Simulation summary

* MgHfO3 (R3c): LDA volume 11 Å³/atom
* F6IrNa2Tl (R3, No. 146): r2SCAN volume 15 Å³/atom
* BaAl2Ge2O8 (P-31c): r2SCAN volume 13 Å³/atom [lab value: BaAl2Ge2O8 (C2/c): volume = 15.11 Å³/atom (diffraction)]
* CaCd5Li2Mg2 (P4/mmm, No. 123): PBEsol volume 20 Å³/atom
* Mo2O15Te2W (Cc, No. 9): r2SCAN volume 12 Å³/atom
* PoTe (Fm-3m, No. 225): r2SCAN+rVV10 volume 34 Å³/atom
* xenotime YPO4 (I41/amd): HSE06 volume 12 Å³/atom [lab value: volume = 11.90 Å³/atom (diffraction)]
* Cs3AsO4 (caesium arsenate) (Imm2, No. 44): r2SCAN volume 24 Å³/atom [lab value: Cs3AsO4 (Pnma): volume = 23.30 Å³/atom (diffraction)]
* CaHg2Na (Fm-3m, No. 225): r2SCAN volume 25 Å³/atom
* O4Pb2Se (C2/m, No. 12): r2SCAN+rVV10 volume 18 Å³/atom
* PrPt (Pnma, No. 62): r2SCAN+rVV10 volume 24 Å³/atom
* BeCl4Mg (Cmcm, No. 63): HSE06 volume 21 Å³/atom
* TbAl3(BO3)4 (R32): r2SCAN volume 9 Å³/atom [lab value: volume = 9.06 Å³/atom (100 K, diffraction)]
* NaPSn (P63mc, No. 186): r2SCAN volume 26 Å³/atom
* Li2B2Se5 (Cmcm): r2SCAN volume 23 Å³/atom [lab value: Li2B2Se5 (C2/c): volume = 18.25 Å³/atom (diffraction)]
* O5PtS (P-1, No. 2): r2SCAN+D4 volume 12 Å³/atom
* Pd5InBr (P4/mmm): PBEsol volume 17 Å³/atom
* F5Hg3RhSe2 (Cm, No. 8): r2SCAN volume 21 Å³/atom
* gamma-tricalcium orthophosphate: r2SCAN volume 11 Å³/atom [lab value: volume = 11.42 Å³/atom (diffraction)]
* PdTe4Zr (Pc, No. 7): r2SCAN volume 30 Å³/atom
* CaISbSe2 (C2/m, No. 12): r2SCAN+rVV10 volume 31 Å³/atom
* Hf6NiSi2 (P-62m, No. 189): r2SCAN volume 19 Å³/atom
* I2LaLi (P-6m2, No. 187): r2SCAN+rVV10 volume 29 Å³/atom
* Ca7Ga4Zn4 (Immm, No. 71): r2SCAN+rVV10 volume 25 Å³/atom
* GeAs (P2/m): optB86b-vdW volume 25 Å³/atom
* LaPaN2Se (Cm): r2SCAN+rVV10 volume 19 Å³/atom
* LiGaSi2N4 (I-4): r2SCAN+rVV10 volume 10 Å³/atom
* ErGa3Mg (Imma, No. 74): r2SCAN volume 19 Å³/atom
* LiSi (Cmcm): r2SCAN volume 17 Å³/atom [lab value: LiSi (I41/a): volume = 15.70 Å³/atom (293 K, diffraction)]
* CaN2Sn2 (P-3m1, No. 164): HSE06 volume 18 Å³/atom
* sphalerite zinc monoselenide: r2SCAN+rVV10 volume 22 Å³/atom [lab value: volume = 22.55 Å³/atom (diffraction)]
* Ca2CuGe3Pd2 (Amm2, No. 38): r2SCAN volume 19 Å³/atom